| formula | space group | experimental value | method | incompressibility [GPa] |
|---|---|---|---|---|
| monoclinic Y4Bi2TeSe | P2/m | - | r2SCAN+rVV10 | 67 |
| monoclinic RbHgSbSe3 | P2_1/c | - | r2SCAN+rVV10 | 19 |
| Ba5Ho8Zn4O21 | I4/m | - | r²SCAN | 136 |
| hexagonal In2S3 (indium sulfide) | P6_1 | In2S3 (I41/amd): bulk modulus 57 GPa (powder, 300 K, synchrotron X-ray diffraction in a diamond anvil cell) | r2SCAN+rVV10 | 28 |
| orthorhombic Fe3Co5 | Cmmm | - | r²SCAN | 200 |
| double perovskite La2CuIrO6 | P-1 | - | r²SCAN | 150 |
| monoclinic Ti20Si12C | P2/m | - | r²SCAN | 154 |
| monoclinic La8PtZn2 | C2/m | - | r²SCAN | 38 |
| hexagonal Mg4IrPdIn2 | P-6m2 | - | r²SCAN | 84 |
| tetragonal ZnIn2SnSb4 | I-42m | - | r2SCAN+rVV10 | 48 |
| hexagonal Sr2PtAuP2 | P-6m2 | - | r²SCAN | 81 |
| monoclinic Co2(OH)3Br (cobalt hydroxybromide) | C2/m | - | r2SCAN+U | 62 |
| monoclinic Zr2CuGa3 | Cm | - | r²SCAN | 128 |
| orthorhombic CsBe4(BO3)3 | Pnma | - | r²SCAN | 83 |
| rock-salt thorium monocarbide | - | bulk modulus 109 GPa | r²SCAN | 139 |
| Cu2AuZn2 | C2/m | - | r²SCAN | 139 |